As measured, MgZn2O3 (alloy, P63mc) has a band gap of 3.99 eV (film, optical transmission). Calculations on monoclinic MgZn2O3 (Cc, No. 9) with DD-r²SCANH yield a computed largest gap near E_F of 4.477 eV and a computed energy gap between occupied and unoccupied states of 4.477 eV.
With vdW-DF3-opt2, we obtain for monoclinic Bi3AsS3 (P21/m, No. 11) a computed largest gap near E_F of 0.563 eV and a computed energy gap between occupied and unoccupied states of 0.563 eV.
With N12-SX, we obtain for H4MnPO5F (P-1) a computed largest gap near E_F of 4.661 eV, a computed energy gap between occupied and unoccupied states of 4.661 eV and a maximum spin magnetic moment on a single atom of 4.568 μ_B.
Calculations on a neutral K vacancy defect (VK) in orthorhombic K2MnSe2 (Ibam, No. 72) (supercell of 30 atoms) with LDA (remark: not the ground state) yield a computed largest gap near E_F of 0.492 eV and a computed energy gap between occupied and unoccupied states of 0.000 eV.
Calculations on Rb-site Cs (CsRb) (8-fold site) in rhombohedral Rb4CdCl6 (R-3c, No. 167) (substituted fraction x = 1/16) with HSE06 yield a computed largest gap near E_F of 5.343 eV and a computed energy gap between occupied and unoccupied states of 5.343 eV.
Calculations on Sb substituting for Te in Mg2TeCl2 (R-3m) (14.3% Sb) with LDA (remark: doubtful: the moment doesn't fit the electron count, so bands are partly filled on this k-mesh) yield a computed largest gap near E_F of 0.666 eV and a computed energy gap between occupied and unoccupied states of 0.000 eV.
Calculations on a neutral In antisite on the Al site (InAl) (site 1 of 3) in orthorhombic InGaAl3N5 (Imm2, No. 44) (supercell of 50 atoms) with DD-PBE0 yield a computed largest gap near E_F of 3.443 eV and a computed energy gap between occupied and unoccupied states of 3.443 eV.
With MGGAC, we obtain for a neutral Cl vacancy defect (VCl) in trigonal Li2TeCl6 (P-31m, No. 162) (supercell of 27 atoms) (remark: doubtful) a computed largest gap near E_F of 1.222 eV.
With HSE06, we obtain for Ge-site Re (ReGe) (site 1 of 3) in triclinic CaGe2O5 (substituted fraction x = 1/8) a computed largest gap near E_F of 2.329 eV, a computed energy gap between occupied and unoccupied states of 2.329 eV and a net spin magnetic moment per cell of 3 μ_B.
Calculations on Tl-site Hg (HgTl) in rhombohedral RbTlI2 (R3m, No. 160) (substituted fraction x = 1/7) with r²SCAN yield a computed largest gap near E_F of 2.078 eV and a computed energy gap between occupied and unoccupied states of 0.429 eV.
Calculations on O-site P (PO) (site 2 of 3) in monoclinic Sr2Hf3O8 (C2/m, No. 12) (substituted fraction x = 1/16) with BEEF-vdW yield a computed largest gap near E_F of 2.004 eV and a computed energy gap between occupied and unoccupied states of 0.752 eV.
With PBEsol, we obtain for a neutral Nb vacancy defect (VNb) in orthorhombic Y3NbO7 (C2221, No. 20) (supercell of 44 atoms) a computed largest gap near E_F of 2.616 eV and a computed energy gap between occupied and unoccupied states of 0.000 eV.
Calculations on tetragonal Al2PSb (I-42d, No. 122) with PBEsol+D3 yield a computed largest gap near E_F of 1.159 eV and a computed energy gap between occupied and unoccupied states of 1.159 eV.
Calculations on monoclinic KCr3S5 (C2/m, No. 12) with AM05 (remark: not the ground state) yield a computed largest gap near E_F of 0.311 eV and a computed energy gap between occupied and unoccupied states of 0.311 eV.
Calculations on O-site Al (AlO) in rhombohedral LiLa2FeO6 (R-3, No. 148) (substituted fraction x = 1/24) with HSE06 (remark: not the ground state) yield a computed largest gap near E_F of 2.009 eV, a computed energy gap between occupied and unoccupied states of 2.009 eV, a net spin magnetic moment per cell of 17 μ_B and a maximum spin magnetic moment on a single atom of 4.067 μ_B.
With PBEsol, we obtain for triclinic AlPS3Se (P1, No. 1) a computed largest gap near E_F of 1.724 eV and a computed energy gap between occupied and unoccupied states of 1.724 eV.
Calculations on monoclinic Ba2P7Br (P21/m, No. 11) with PBE0 yield a computed largest gap near E_F of 3.174 eV and a computed energy gap between occupied and unoccupied states of 3.174 eV.
With HSE06, we obtain for orthorhombic Cd2OS (Pnma, No. 62) a computed largest gap near E_F of 1.153 eV and a computed energy gap between occupied and unoccupied states of 1.153 eV.
With GW (G₀W₀@r²SCAN), we obtain for orthorhombic GaAl6P4As3 (Imm2, No. 44) a computed largest gap near E_F of 1.840 eV and a computed energy gap between occupied and unoccupied states of 1.840 eV.
When undoped InAs (sphalerite, F-43m) is measured, the band gap is 0.36 eV (at Γ). Calculations on a neutral As vacancy in zinc-blende InAs (F-43m) (32-atom cell) with vdW-DF-C09 (remark: doubtful) yield a computed largest gap near E_F of 0.440 eV.
With HSE06, we obtain for In7AlP4As4 (Cmm2) a computed largest gap near E_F of 1.109 eV and a computed energy gap between occupied and unoccupied states of 1.109 eV.
With HSE06, we obtain for a neutral Sn antisite on the Zn site (SnZn) in orthorhombic SnZnSe2 (Pmmn, No. 59) (supercell of 32 atoms) a computed largest gap near E_F of 0.673 eV and a computed energy gap between occupied and unoccupied states of 0.673 eV.
In the lab, undoped CdP2 (phase not stated) shows a band gap of 2.02 eV. Calculations on Cd-site Fe (FeCd) in orthorhombic CdP2 (Pna21, No. 33) (dopant: Fe, 25%) with DD-r²SCANH yield a computed largest gap near E_F of 1.599 eV, a computed energy gap between occupied and unoccupied states of 1.599 eV, a net spin magnetic moment per cell of 4 μ_B and a maximum spin magnetic moment on a single atom of 3.480 μ_B.
With GW (G₀W₀@HSE06), we obtain for rhombohedral Sr3InCrO6 (R-3c, No. 167) (remark: not the ground state) a computed largest gap near E_F of 3.784 eV and a computed energy gap between occupied and unoccupied states of 3.784 eV.
With CAM-B3LYP, we obtain for a neutral Cd antisite on the Te site (CdTe) (site 2 of 2) in rhombohedral Cd7Se5Te2 (R3m, No. 160) (supercell of 42 atoms) a computed largest gap near E_F of 2.815 eV and a computed energy gap between occupied and unoccupied states of 2.815 eV.
Calculations on neutral interstitial O (O_{i}) in monoclinic Sn4GeTe5 (C2/m, No. 12) (supercell of 30 atoms) with N12 yield a computed largest gap near E_F of 0.413 eV and a computed energy gap between occupied and unoccupied states of 0.000 eV.
Measurements on undoped SnS2 (phase not stated) find a band gap of 2.18 eV (bulk). With optB88-vdW+U, we obtain for Sn-site Te (TeSn) (site 2 of 2) in rhombohedral SnS2 (R-3m, No. 166) (substituted fraction x = 1/12) a computed largest gap near E_F of 0.639 eV and a computed energy gap between occupied and unoccupied states of 0.639 eV.
Measurements on ZnO (P63mc) find a band gap of 3.37 eV (300 K). Calculations on rock salt ZnO with HSE06 yield a computed largest gap near E_F of 2.732 eV and a computed energy gap between occupied and unoccupied states of 2.732 eV.
With HSE06, we obtain for a neutral F vacancy defect (VF) (4-fold site) in monoclinic BaSr2ZnF8 (P2/m, No. 10) (supercell of 36 atoms) a computed largest gap near E_F of 4.841 eV, a computed energy gap between occupied and unoccupied states of 1.607 eV, a net spin magnetic moment per cell of 1 μ_B and a maximum spin magnetic moment on a single atom of 0.254 μ_B.
Calculations on trigonal MgCdHg2Se4 (P3m1, No. 156) with sX-LDA yield a computed largest gap near E_F of 0.617 eV and a computed energy gap between occupied and unoccupied states of 0.617 eV.
Experimentally, undoped In2Ge2O7 (C2/m) has a band gap of 4.43 eV. With HSE06, we obtain for Si substituting for Ge in thortveitite-type In2Ge2O7 (C2/m) (25% Si) a computed largest gap near E_F of 4.065 eV and a computed energy gap between occupied and unoccupied states of 4.065 eV.
In experiments on undoped Ba3SiO (orthorhombic inverse perovskite, Pnma), the band gap is 0.62 eV (ceramic, 300 K, diffuse reflectance). With HSE06, we obtain for a neutral Si vacancy defect (VSi) in orthorhombic Ba3SiO (Imma, No. 74) (supercell of 30 atoms) a computed largest gap near E_F of 0.285 eV and a computed energy gap between occupied and unoccupied states of 0.000 eV.